DFT results

Zr3Ti2MoN [Fd-3m] by DFT (r2SCAN) => crystal density 6.68 g cm⁻³, signed distance to the hull of all other phases (positive above) 39 meV atom⁻¹, E_coh per atom 5.89 eV/atom, DOS at EF 0.90 per eV per atom
O8WZnZr2(2 -1 1) surface [P-1] by DFT (r2SCAN) (remark: perhaps lowered by a distortion) => surface energy per unit area 0.9 J m-2
CrNdOSSe [C2/m] by DFT (r2SCAN) (remark: 4f moments left out; the magnetic order is undecided) => total magnetic moment per atom 0.6 μB/atom
Be5N6Si2 [P21212] by r2SCAN with the gap of HSE06, with independent particles => largest principal static electronic refractive index n(0) 2.04, single-oscillator energy E0 11.5 eV
Zr3C2Cl2 [R-3m] by DFT (r2SCAN) => E_form -1.5 eV/atom
Ta3W4GeSi13 [I4mm], (001) surface by r2SCAN+rVV10 => surface energy per unit area 2.1 J m-2
B1 calcium monotelluride by r2SCANh => computed band gap Eg 2.5 eV; vs lab value: optical gap 4.1 eV
Ge2I2Te [R-3m] by hybrid DFT (HSE06) => computed direct band gap 1.64 eV